{"compound": "SnGe", "space_group": "P6̄m2", "system": "-1% [0001] uniaxial strain", "method": "WC", "N(E) within ~0.2 eV of EF [states/eV per atom]": 0.051}
{"compound": "BaAgZnIn", "space_group": "R3m", "method": "PET-OMAD-S (machine-learned potential)", "remark": "without LO-TO splitting", "highest-frequency Γ mode without LO–TO splitting [cm^-1]": 164}
{"compound": "ZrSi₂Ge₃", "space_group": "P3m1", "method": "HSE06", "remark": "without LO-TO splitting", "highest-frequency Γ mode without LO–TO splitting [cm^-1]": 396}
{"compound": "Ra3SrO4", "space_group": "Cmmm", "method": "LDA", "orientationally averaged effective hole mass (harmonic average) [mₑ]": 0.822}
{"compound": "Fe₄AsP", "space_group": "Imma", "method": "HSE06", "remark": "not the ground state; doubtful: the cell isn't fully relaxed", "ΔEf [eV per atom]": -0.17}
{"compound": "Ca₄As₂ClI", "space_group": "R3̄m", "method": "r²SCAN", "computed Eg [eV]": 1.81}
{"compound": "HfNi2Si2", "space_group": "I4/mmm", "method": "r²SCAN", "ΔEf [eV per atom]": -0.78}
{"compound": "silicon phosphide", "space_group": "C2/m", "method": "rVV10", "cell volume per atom [Å³/atom]": 20.9, "experiment": "SiP (Cmc21): volume = 20.64 Å³/atom (293 K, diffraction)"}
{"compound": "CaCdO₂", "space_group": "P4/mmm", "method": "HSE06", "computed Eg [eV]": 1.79, "experiment": "Cd0.5Ca0.5O (alloy, Fm-3m): optical gap = 2.83 eV"}
{"compound": "4H-Ge", "space_group": "P63/mmc", "system": "started as P63/mmc", "method": "GGA-PBEsol", "remark": "without LO-TO splitting", "highest-frequency Γ mode without LO–TO splitting [cm^-1]": 284, "experiment": "Ge (diamond, Fd-3m): highest zone-centre phonon = 300.7 cm⁻¹ (single crystal, 298 K, Raman scattering)"}
{"compound": "Nb₆Mo₂WPt₃", "space_group": "Immm", "method": "r²SCAN", "ΔEf [eV per atom]": -0.22}
{"compound": "Mn₃Zn₂Al", "space_group": "Cmmm", "method": "r2SCAN+rVV10", "magnetic moment [Bohr magnetons per atom]": 1.59}
{"compound": "Mg₆GaSn", "space_group": "P4/mmm", "method": "HSE03", "lowest Γ-point phonon frequency excluding acoustic modes (imaginary reported as negative) [cm^-1]": 75.73}
{"compound": "Pd₂AlGa", "space_group": "P4/mmm", "method": "GGA-PBEsol", "Debye characteristic temperature from elastic data [K]": 299.7}
{"compound": "MnP-type palladium monosilicide", "space_group": "Pnma", "system": "biaxial ε∥ = -3%, (001) plane", "method": "HSE06", "lowest Γ-point phonon frequency excluding acoustic modes (imaginary reported as negative) [cm^-1]": 101.9}
{"compound": "Mg2ZnO3", "space_group": "I4/mmm", "system": "+0.8% uniaxial strain along [001]", "method": "r²SCAN", "computed Eg [eV]": 3.07}
{"compound": "LaAu₂Cd₂", "space_group": "I4/mmm", "method": "HSE06", "N(E) within ~0.2 eV of EF [states/eV per atom]": 0.455}
{"compound": "In₃SbSe₂", "space_group": "I4/mmm", "system": "+1.6% [110] uniaxial strain", "method": "r²SCAN", "cell volume per atom [Å³/atom]": 26.4}
{"compound": "HfRu₂In", "space_group": "P4/mmm", "method": "rSCAN", "cell volume per atom [Å³/atom]": 16.5}
{"compound": "Mg2Zn3S3Te2", "space_group": "R3m", "system": "+2% uniaxial strain along [1-100], other dimensions held", "method": "r²SCAN", "lowest Γ-point phonon frequency excluding acoustic modes (imaginary reported as negative) [cm^-1]": 29.94}
{"compound": "Mo2Ni", "space_group": "I4/mcm", "method": "GGA-PBEsol", "bulk modulus K [GPa]": 271}
{"compound": "Sn4Te4SSe3", "space_group": "Cm", "method": "rVV10", "density ρ [g/cm3]": 5.970, "average nearest-neighbor distance ⟨dNN⟩ [angstrom]": 2.880, "unit-cell parameter a [angstrom]": 14.61, "unit-cell parameter b [angstrom]": 8.488, "lattice parameter c [angstrom]": 5.629, "lattice parameter β (conventional cell) [°]": 91.37}
{"compound": "BiS2", "space_group": "C2/c", "method": "GGA-PBEsol", "remark": "without LO-TO splitting", "highest-frequency Γ mode without LO–TO splitting [cm^-1]": 435}
{"compound": "In₂CdF₄", "space_group": "I4/mmm", "method": "rVV10", "lowest Γ-point phonon frequency excluding acoustic modes (imaginary reported as negative) [cm^-1]": 56.38}
{"compound": "AgHI₂", "space_group": "I4/mcm", "system": "in the KHI₂ lattice", "method": "GGA-PBEsol", "lowest Γ-point phonon frequency excluding acoustic modes (imaginary reported as negative) [cm^-1]": -75.88}
{"compound": "Ba3CaRu2O9", "space_group": "P-3m1", "method": "GGA-PBEsol", "ΔEf [eV per atom]": -2.18}
{"compound": "B2NP", "space_group": "P-4m2", "system": "at 4 GPa", "method": "GGA-PBEsol", "lowest Γ-point phonon frequency excluding acoustic modes (imaginary reported as negative) [cm^-1]": 396.9, "lattice thermal conductivity at 300 K, averaged over x, y and z [W/(m·K)]": 153.5, "κ_lat ⊥ c at 300 K [W/(m·K)]": 153.1, "κL along the c axis at 300 K [W/(m·K)]": 154.3, "average lattice thermal conductivity of the isotopically pure crystal at 300 K [W/(m·K)]": 163.3}
{"compound": "L12 Pt₃Ag", "space_group": "Pm3̄m", "method": "HSEsol", "computed Eg [eV]": 0.00}
{"compound": "BaSrCaB₂O₆", "space_group": "Cm", "method": "SevenNet-0 (machine-learned potential)", "Debye characteristic temperature from elastic data [K]": 399.8}
{"compound": "Mo₂Ru₄AgAl", "space_group": "R3̄m", "system": "-3.6% axial strain along [0001] at fixed cross-section", "method": "PET-OMat-S (machine-learned potential)", "total energy per atom referenced to zero strain [meV atom⁻¹]": 24.43, "uniaxial normal stress (compression negative) [GPa]": -15.81}
{"compound": "B₄P₂AsSb", "space_group": "Pmm2", "method": "r²SCAN", "computed Eg [eV]": 0.81}
{"compound": "K₂TaNbO₆", "space_group": "Imm2", "system": "biaxial ε∥ = -1%, (010) plane", "method": "GGA-PBEsol", "remark": "without LO-TO splitting", "highest-frequency Γ mode without LO–TO splitting [cm^-1]": 915}